Computed values

La2Pd4GeAs3 (P-4m2) was studied in r2SCAN, where its unit-cell parameter a equals 4.396 angstrom and its cell length c equals 10.14 angstrom.
Within B3PW91, a neutral N vacancy defect (VN) (site 1 of 8) in ordered In0.875Al0.125N (P3m1, No. 156) (48-atom simulation cell) is found to have a calculated largest gap near EF of 0.913 eV and a calculated electronic gap between occupied and empty levels of 0.000 eV.
Sr at a substitutional site (SrTi) in alpha-Ti (x_Sr = 3.12%) was studied in HSEsol, where its DOS within ~0.4 eV of EF equals 0.682 states/eV per atom.
A neutral S vacancy defect (VS) (site 1 of 3) in PdNb2S6 (C2/m, No. 12) (27-atom supercell, referenced to the pure elements) was studied in HSE06 (remark: doubtful: it includes the strain energy of another functional's geometry), where its energy of formation equals 2.4 eV.
Within PBEsol, L21 TiPd2In(1 1 0) (11.2 Å thin film) is found to have a DOS within ~0.2 eV of EF of 0.833 states/eV per atom.
Within r2SCAN, a neutral N interstitial in MgCo (Fd-3m) (24-atom cell) is found to have a maximum displacement of a host atom from its unrelaxed position of 0.103 angstrom.
Within HSEsol, a neutral Na vacancy (site 2 of 3) in Na3VBr6 (C2) (30-atom cell) (remark: doubtful) is found to have a calculated largest gap near EF of 0.901 eV.
Within PBEsol, F substituting for O (6-fold site) in Ba2EuTaO6 (I4/m) (1 in 18) (remark: doubtful: the run may have ended in a false, metastable or unconverged electronic or spin state) is found to have a DOS within ~0.4 eV of EF of 0.760 states/eV per atom and a maximum site-projected spin moment of 6.194 μB.
Rh4Ni(1 0 1) (I4/mmm, No. 139) (7.9 Å thin film) was studied in PET-OMat-S (machine-learned potential), where its surface energy equals 2.3 J m-2.
CdSiP2 (I-42d) was studied in HSE12, where its calculated largest gap near EF equals 2.226 eV and its calculated electronic gap between occupied and empty levels equals 2.226 eV. Experiment gives it a band gap of 2.2 eV.
Within PBEsol, CdHg3S2Se2 (Amm2, No. 38) is found to have a shear modulus (VRH average) of 14.64 GPa, a modulus of elasticity (Hill average) of 40.39 GPa, a highest Γ-point phonon frequency of the simulation cell of 267.0 1/cm, a Poisson's ratio from the Hill-averaged bulk and shear moduli of 0.380, a polycrystalline longitudinal sound velocity of 3.239 km/s and a transverse sound velocity vt of the polycrystalline aggregate of 1.427 km/s.
A neutral Cd vacancy defect (VCd) (site 1 of 3) in Cd6SSe2Te3 (P-4m2, No. 115) (24-atom supercell, referenced to the pure elements) was studied in TPSS (remark: doubtful: it includes the strain energy of another functional's geometry), where its energy of formation equals 2.1 eV.
Within r2SCAN, a Ge substitutional on Ta (GeTa) in ZrTaN3 (Pnma, No. 62) (site fraction 1/8) is found to have a substitutional energy of 5.5 eV.
Within HSE06+D3, a sheet of SiAsS (P-1) (1 layer) is found to have an E_vac − E_CBM of 3.6 eV.
Within PBEsol, the (110) surface of MgIrZn (I4mm) (8.9 Å film) is found to have a surface energy of 1.6 J m-2.
Within SOGGA, WCo2Al(1 1 0) (P4/mmm, No. 123) (3.8 Å thin film) is found to have a DOS within ~0.2 eV of EF of 1.002 states/eV per atom.